Compound	Space group	Method	Mean atomic volume [A^3/atom]	experimental value
Mn	Fm-3m	DFT-PBEsol	10	Mn (I-43m): volume = 12.21 Å³/atom (298 K, diffraction)